According to Hartree-Fock, Te substituting for Mo in layered hexagonal MgMoN2 (1 out of 8) has a computed largest energy gap near the Fermi level of 3.494 eV and a computed HOMO-LUMO gap of 3.494 eV.
At the r2SCAN+rVV10 level, Cu substituting for Zr in zirconium(IV) oxide (Pca21) (1 out of 8) (remark: doubtful: it includes the strain energy of another functional's geometry) shows a substitution energy E_sub of 11.93 eV.
According to r2SCAN, the (10-10) surface of Mg3Ir2RhIn3 (P-62m) (6.6 Å film) has a γ_surf of 1.39 J/m2.
At the MACE-MPA-0 (machine-learned potential) level, the (001) surface of Ag2Cu3Al2 (C2/m) (6.9 Å film) shows a γ_surf of 0.93 J/m2.
At the r2SCAN+rVV10 level, a neutral Li-site vacancy in tavorite-type LiFeSO4F (cell size N_atoms = 32) (remark: doubtful) shows a net spin magnetization integrated over the cell of 0.068 Bohr magnetons and a largest single-site spin moment (m_max) of 3.709 Bohr magnetons.
At the HSE06 level, NaLiTiCrSe4 (P2/m) shows a largest single-site spin moment (m_max) of 3.183 Bohr magnetons.
According to PBEsol, the (010) surface of CsLiPbSe2 (C2/m) (9.0 Å thick layer) has an ionization potential of 3.65 eV.
At the LDA level, a neutral Ti-site vacancy (site 1 of 2) in Ti3CoS6 (R-3) (30-atom supercell, referenced to the pure elements) (remark: doubtful: it includes the strain energy of another functional's geometry) shows a formation energy E_f of 5.29 eV.
According to BEEF-vdW, the (110) surface of Sc3CoZn2 (P4/mmm) (6.8 Å thick layer) (remark: doubtful: it includes the strain energy of another functional's geometry) has a γ_surf of 1.40 J/m2.
According to HSE06, FeSi-type PtAl has an E_form of -1.24 eV atom⁻¹. When PtAl (P213) is measured, the formation enthalpy is -199.9 kJ/mol, or -1.036 eV/atom (quoted from the de Boer and Pretorius compilations).
According to MACE-MPA-0 (machine-learned potential), Y2Co2In (C2/c) has an average volume per atom of 20.2 Å3/atom.
At the PBEsol level, the (11-20) surface of HfV3In2C2 (P3m1) (6.1 Å thick layer) shows a computed E_gap of 0.00 eV.
At the r2SCAN+SOC level, a neutral S-site vacancy in Pb2CdSSe2 (I4mm) (30-atom supercell, referenced to the pure elements) (remark: doubtful: it includes the strain energy of another functional's geometry) shows a formation energy E_f of 2.28 eV.
According to OFR2, As substituting for N (site 2 of 2) in Nb6CN2 (P312) (1 out of 6) has a DOS within ~0.4 eV of EF of 0.424 states/eV per atom.
According to r2SCAN, Ti substituting for In in MgInAlTe4 (I-4) (1 out of 5) has a cell parameter a of 6.225 Å, a lattice parameter c of 12.37 Å, a mean dopant-site bond length (CN = 4) of 2.703 Å and a relative change in volume per atom of -0.168 %.
At the rVV10 level, Ni substituting for As in AsOF (Cc) (1 out of 12) shows a computed largest energy gap near the Fermi level of 2.132 eV and a computed HOMO-LUMO gap of 0.422 eV.